Simulation summary

Q: What does PBEsol give for SnSiC₂ [Pmm2]?
A: The density of states within about 0.2 eV of the Fermi level is 0.333 states/eV per atom and the mean Fermi velocity is 6.314 10⁵ m/s.

Task: estimate the PET-OMAD-S (machine-learned potential) result for WO3 [Pm-3m] (-2% biaxial strain in the (001) plane).
Answer: energy relative to the unstrained cell 24.10 meV/atom and mean in-plane stress, positive in tension -14.77 GPa

Q: What does PBEsol give for BiCrO₃ (bismuth chromite) [R32] (-3% uniaxial strain parallel to [0001])?
A: The calculated band gap is 0.19 eV.
Experimentally, unstrained BiCrO3 (C2/c) has a band gap of 2.7 eV (approximate value).

Q: What does PBE give for lead tin hafnium oxide (Pb₂SnHfO₆) [R3m]?
A: The hole mass (harmonic mean over directions) is 1.810 m_e.

Q: What does revPBE give for paraelectric lithium tantalate?
A: The calculated band gap is 3.09 eV.
When LiTaO3 (R3c) is measured, the band gap is 4.8 eV.

Q: What does B3LYP give for ZnO (zinc oxide) ((0001)-plane biaxial strain: -1.5%)?
A: The calculated band gap is 2.89 eV.
When unstrained ZnO (P63mc) is measured, the band gap is 3.2 eV (300 K).

Q: What does LAK give for CoFeF4 [Cmmm]?
A: The magnetic moment is 0.18 μB per atom.

Task: estimate the LDA result for a nanosheet of tin platinum sulfide (SnPtS₄) (uniaxially strained by +3% along a shortest lattice vector, transverse dimensions unchanged).
Answer: electron effective mass 0.51 electron masses

Task: estimate the PBEsol result for strontium lead titanium oxide (Sr₂PbTiO₆) [P4mm] (+0.5% uniaxial strain parallel to [100]).
Answer: volume 14.0 Å³ per atom

Task: estimate the r2SCAN+D3(BJ) result for Ag₂AuSn intermetallic [P3m1] ((0001)-plane biaxial strain: +1%).
Answer: mean Fermi velocity 10.88 10⁵ m/s

Task: estimate the WC result for Cs2SnI6 [Fm-3m].
Answer: volume 40.8 Å³ per atom
As measured, Cs2SnI6 (Fm-3m) has a volume of 43.67 Å³/atom (293 K, diffraction).

Task: estimate the PBEsol result for TaGa₃ intermetallic [I4/mmm] (with the lattice vectors of TaAl₃).
Answer: density of states within about 0.2 eV of the Fermi level 0.215 states/eV per atom, mean Fermi velocity 3.620 10⁵ m/s, Drude plasma energy (mean over directions) 2.762 eV, Drude plasma energy (in the basal plane) 2.896 eV, Drude plasma energy (along c) 2.473 eV and resistivity times mean free path, ρλ (mean over directions) 32.15 10⁻¹⁶ Ω m²